* Na$_4$LiAu$_3$O$_4$ [Pmn2$_1$, No. 31]: DFT (r2SCAN) ε$_∞$ (r2SCAN) 4.03
* β1-NdMg$_3$: DFT (PBE) (remark: 4f moments left out) total magnetic moment per atom 0.00 μB/atom
* potassium aluminate [Pna2$_1$, No. 33]: DFT (r2SCAN) V/N 14.5 A^3/atom; vs measured: KAlO2 (Pbca): volume 14.35 Å³/atom (300 K, diffraction)
* MnCr$_2$O$_6$ [P$\bar{3}$1m, No. 162]: r2SCAN+U total magnetic moment per atom 0.78 μB/atom
* MnPtF$_6$ [Fm$\bar{3}$m, No. 225]: r2SCAN+U calculated minimum direct energy gap 2.23 eV
* Cs$_2$Pb(SeO$_3$)$_2$ [R$\bar{3}$m, No. 166]: hybrid DFT (HSE06) calculated band gap 4.33 eV
* Mn2Cu5Al [P4/mmm]: DFT (r2SCAN) mass density 7.51 g/cm^3, decomposition energy (negative if stable) 42 meV/atom, cohesive energy per atom 3.80 eV/atom, electronic density of states at the Fermi level N(E$_F$) 0.39 per eV per atom
* Cs$_4$Au$_2$O [I4/mmm, No. 139]: r2SCAN+rVV10 V/N 41.0 A^3/atom